formula, symmetry, system, theory, computed E_gap [eV], lab value
akimotoite (magnesium metasilicate), -, under 2.5 GPa, GLLB-SC, 10.12, "MgSiO3 (enstatite, Pbca) at ambient pressure: band gap 8.8 eV (300 K, normal-incidence specular reflectance)"
Lu4O3S3, "Cm, No. 8", -, HSE06@PBE, 2.91, -
lanthanum yttrium sulfide, "P3m1, No. 156", uniaxial strain ∥ [0001]: +3.6%, GW (G0W0@PBE), 3.35, unstrained LaYS3 (P21/m): band gap 2.0 eV (at an unstated temperature)
KLaTi2O6, "Amm2, No. 38", -, PBEsol+U, 2.43, -
Hf2TiS3Se3, P3m1, +1.2% biaxial strain in the (0001) plane, DFT-PBE, 0.16, -
Fe2GaN3, Imm2, -, WC, 0.00, -
SnPt3Se8, -, two-dimensional structure, DFT (LDA), 0.95, -
TiSeTe, -, sheet, HSEsol, 0.00, -
WVS3Se, "P3m1, No. 156", -, r2SCAN+D3(BJ)-ATM, 0.00, -
SiGe5N8, Pm, -1.5% biaxial strain in the (001) plane, HSE06@PBE, 4.18, -
Ge3Si3N8, Pm, -, DFT-HSE06, 5.01, -
half-Heusler yttrium platinum antimonide, -, "(001) plane strained biaxially by +2%, remaining dimensions unchanged", r2SCAN+SOC, 0.00, unstrained YPtSb (F-43m): band gap 0.16 eV (high-temperature resistivity)
RbFe2S3, "Cmcm, No. 63", uniaxial strain ∥ [100]: +1.6%, DFT-r2SCAN, 0.00, -
ordered CdS0.25Se0.625Te0.125, "Pm, No. 6", -, DFT-PBE, 0.00, -
ZnGeAl, P4mm, -, DFT-PBE, 0.00, -
antimony sulfide, "R-3m, No. 166", +0.75% equibiaxial strain in (0001), DFT-HSE06, 0.54, "unstrained Sb2S3 (Pnma): band gap 1.78 eV (298 K, direct)"
zirconium germanate, "P2_1/c, No. 14", -, HSEsol, 3.97, -
defect chalcopyrite CdAl2S4, I-4, at 6 GPa, HSE06@PBE, 4.19, "CdAl2S4 (I-4): optical gap 3.94 eV (assuming a direct transition, at 85 K, from optical transmittance and reflectance, on a single crystal)"
ordered Ta0.5Nb0.5N, "P-6m2, No. 187", -, DFT-PBE, 0.00, -
Mg3Sb2, P-3m1, -0.75% biaxial strain in the (0001) plane, GW (G0W0@PBEsol), 0.61, "unstrained Mg3Sb2 (hexagonal, P-3m1): band gap 0.82 eV"
ordered MoS1.5Se0.5, -, two-dimensional structure, GFN1-xTB (tight binding), 1.25, -
SnC7, "P-43m, No. 215", -, GW (G0W0@PBE), 2.42, -
FeCdSi2, "Pmn2_1, No. 31", under 6 GPa, DFT-PBE, 0.00, -
Li2MnN2, "P-3m1, No. 164", uniaxial strain ∥ [1-100]: +0.75%, DFT-HSE06, 1.90, -